Computed values

Within GFN1-xTB (tight binding), B4GaN5 (R3m) (+2% biaxial strain in (10-10), no Poisson relaxation) (remark: doubtful) is found to have a CBM effective mass of 2.21 m0.
Within GW (G0W0 from PBE), cubic PbTiO3 (Pm-3m) is found to have a calculated E_g^dir of 2.835 eV.
tetragonal HfO2 (-3% biaxial strain in (001), no Poisson relaxation) was studied in PBEsol, where its softest optical mode frequency at q = 0 (negative if unstable) equals 120.3 cm⁻¹ and its average high-frequency dielectric constant equals 5.162. In the lab, unstrained HfO2 (phase not stated) shows an electronic permittivity of 4 (from refractive index squared).
Within PET-OMAD-S (machine-learned potential), In6P5As (Pm) (+1% biaxial strain in the (001) plane) is found to have a volume per atom of 26.2 Å^3/atom.
Within PET-OMat-S (machine-learned potential), MoN5Ti4 (P-6m2) is found to have a formation enthalpy of -1.32 eV/atom.
Within PBEsol, cinnabar-type HgTe ((0001) plane strained biaxially by +1.5%) is found to have an out-of-plane strain normal to (0001) of -1.333 %.
SiSn (F-43m) was studied in PBE, where its relative energy vs. the R3m polymorph equals -59.69 meV atom⁻¹.
Within r²SCAN, Cu2Ru (Fm-3m) is found to have a largest local magnetic moment (spin contribution) of 1.632 Bohr magnetons.
Within r2SCAN+D4, GaSe (C2/m) is found to have a calculated VBM–CBM gap of 1.11 eV. Experimentally, GaSe (layered bulk, P-6m2) has a band gap of 2.1 eV (photoluminescence).
AgInOS (P3m1) was studied in PBEsol, where its formation enthalpy equals -0.53 eV/atom.
gamma-TiCu (P4/nmm) (at 4 GPa) was studied in PET-OMAD-S (machine-learned potential), where its volume per atom equals 13.4 Å^3/atom. Experimentally, TiCu (P4/nmm) at ambient pressure has a volume of 14.22 Å³/atom (diffraction).
L12 AuCu3 was studied in PBE, where its density of electronic states g(E) within roughly 0.2 eV on either side of the Fermi level equals 0.313 states/eV per atom, its direction-averaged Drude plasma frequency equals 7.282 eV and its directionally averaged resistivity–mean free path product equals 9.481 10⁻¹⁶ Ω m².